compound & symmetry & case & method & remark & result & expt. \\
\hline
Cr$_8$Se$_{13}$ & C2/m & - & DFT-r2SCAN & - & V/N 21.1 Å^3/atom & - \\
boron monophosphide (BP) & P4$_2$/mnm & - & r2SCAN+rVV10 & - & bulk modulus K 157 GPa & BP (F-43m): bulk modulus 169 GPa \\
K$_{12}$Hg$_2$BiTe$_5$ & R3m & - & r2SCAN+rVV10 & - & shear modulus 8 GPa; Young's modulus 20 GPa & - \\
CuZn$_6$AlSe$_8$ & F$\bar{4}$3m & - & r2SCAN+rVV10 & - & weighted surface energy of the Wulff shape 0.51 J m⁻²; largest {hkl} Wulff area fraction 99 %; Wulff shape flatness 1; elongation of the Wulff shape 1; equilibrium crystal shape (ECS) sphericity Ψ 0.91; formation energy of a 5 nm nanoparticle -0.689 eV/atom & - \\
Ga$_2$AlS$_4$ & P6$_3$/mmc & ISPIN = 1 & r2SCAN+rVV10 & - & crystallographic density D$_x$ 3.43 g/cm^3; energy of cohesion 4.11 eV/atom & - \\
Sn$_5$O$_6$ & P2$_1$/c & - & a search for hops corrected in HSE06 (with a learned potential, which alone relaxed some or all structures) & here with no correction for the supercell's size & O vacancy migration barrier along the lowest-energy path (HSE06) 0.75 eV & - \\
CaRh3Si2 & Imma & (121) surface & DFT-r2SCAN & - & WF 4.29 eV & - \\
cadmium metaborate (CdB$_2$O$_4$) & P6$_3$ & - & DFT-HSE06 & - & V/N 8.7 Å^3/atom & - \\
NaGaO2 & Pnma & (101) surface & r2SCAN+rVV10 & - & surface energy per unit area 0.81 J m⁻² & - \\
diyttrium triselenide (Y$_2$Se$_3$) & R$\bar{3}$m & - & r2SCAN+rVV10 & - & bulk modulus K 32 GPa & - \\
NaBeAlTe$_3$ & C2/c & - & r2SCAN+rVV10 & - & calculated band gap E$_g$ 2.20 eV & - \\
CrNbSe$_5$ & P2$_1$/m & - & r2SCAN+rVV10 & - & E$_{exf}$ 27.4 meV Å⁻²; E$_{exf}$ (no vdW term) 8.6 meV Å⁻² & - \\
Zr16Au17In15 & I-43m & - & DFT-r2SCAN & - & total magnetic moment per atom 0.00 μ_B/atom & - \\
magnesium bismuthate (Bi$_2$MgO$_6$) & P4$_2$/mnm & - & r2SCAN+rVV10 & - & total magnetic moment per atom 0.00 μ_B/atom & - \\
Al$_3$SbI$_6$ & P2$_1$ & - & r2SCAN+rVV10 & - & shear modulus 8 GPa; Young's modulus 20 GPa & - \\
CoAlGeO5 & P-1 & (001) surface, no spin & DFT-r2SCAN & - & surface energy per unit area 1.80 J m⁻² & - \\
Rh4PtCu4Zn7Ge2 & P4/mmm & - & DFT-r2SCAN & - & shear modulus 53 GPa; Young's modulus 143 GPa & - \\
Ba2CeCdO5 & Ima2 & - & DFT-r2SCAN & - & shear modulus 33 GPa; Young's modulus 89 GPa & - \\
Hf$_7$Ta$_2$C$_4$N$_5$ & Fm$\bar{3}$m & - & DFT-r2SCAN & - & total magnetic moment per atom 0.00 μ_B/atom & - \\
Al2CO & I-42d & - & HSE06 with spin-orbit coupling & - & calculated band gap E$_g$ 2.83 eV & - \\
Rb$_2$Ba$_4$O$_5$ & P$\bar{3}$m1 & - & r2SCAN+rVV10 & - & shear modulus 20 GPa; Young's modulus 50 GPa & - \\
La$_2$GdHfO$_5$N & Cmc2$_1$ & (010) surface & DFT-r2SCAN & - & VBM depth below vacuum 4.24 eV & - \\
CuAlTeS & Cc & - & DFT-r2SCAN & - & V/N 22.5 Å^3/atom & - \\
Tb$_3$Au$_3$GeSb$_3$ & R3c & - & DFT-r2SCAN & - & E$_{form}$ -0.88 eV/atom & - \\
(CH$_4$)(S$_8$) & P4/n & - & r2SCAN+rVV10 & - & E$_{form}$ -0.10 eV/atom & - \\
Zn3IO6 & R3 & - & DFT-r2SCAN & - & crystallographic density D$_x$ 5.83 g/cm^3; energy of cohesion 3.32 eV/atom & - \\
C$_8$H & P$\bar{3}$m1 & B substitutional on C & the study of a defect in HSE06 (with r2SCAN+rVV10's lattice and size correction) & - & HSE06 donor charge transition level below the conduction band minimum 4.72 eV; defect acceptor charge transition level (CTL) relative to E$_V$ from the HSE06 hybrid functional 0.59 eV; HSE06-calculated depth ΔE of the deepest defect level from the closer of E$_c$ and E$_v$ 0.59 eV & - \\
Mg$_6$Ti$_9$N$_{16}$ & P2 & - & DFT-HSE06 & - & calculated band gap E$_g$ 0.81 eV & - \\
trisilver arsenate (Ag$_3$AsO$_4$) & I$\bar{4}$2m & - & DFT-r2SCAN & - & E$_{form}$ -0.71 eV/atom & Ag3AsO4 (P-43n): formation enthalpy -634 kJ/mol, or -0.8214 eV/atom (powder, 298 K, tabulated standard enthalpy) \\
Cs$_2$GeSe$_3$ & P2$_1$/c & - & r2SCAN+rVV10 & - & crystallographic density D$_x$ 4.19 g/cm^3; decomposition energy ΔE$_d$ (compound minus competing phases) 34 meV atom⁻¹; energy of cohesion 3.32 eV/atom & Cs2GeSe3 (monoclinic): density 4.248 g/cm³ (X-ray density) \\
CsC9 & C2/m & - & DFT-r2SCAN & - & calculated band gap E$_g$ 0.00 eV & - \\
Pb$_3$CdI$_8$ & P3m1 & - & r2SCAN+rVV10 & - & V/N 42.1 Å^3/atom & - \\